{"formula": "delafossite CuScO2", "sg": "R-3m", "xc": "r2SCAN", "density [g/cm³]": 4.589, "mean distance to the nearest neighbour [Å]": 1.895, "lattice constant a [Å]": 3.216, "lattice constant c [Å]": 17.03, "mean distance from the Sc site to its 6 nearest neighbours [Å]": 2.117, "lab value": "a = 3.216, c = 17.089 Å (3-layer polytype, diffraction)"}
{"formula": "Ga2AlBAs4", "sg": "Pm", "xc": "PBEsol", "density [g/cm³]": 4.885, "mean distance to the nearest neighbour [Å]": 2.269, "lattice constant a [Å]": 6.361, "lattice constant b [Å]": 3.819, "lattice constant c [Å]": 6.674, "β of the conventional cell [°]": 90.12}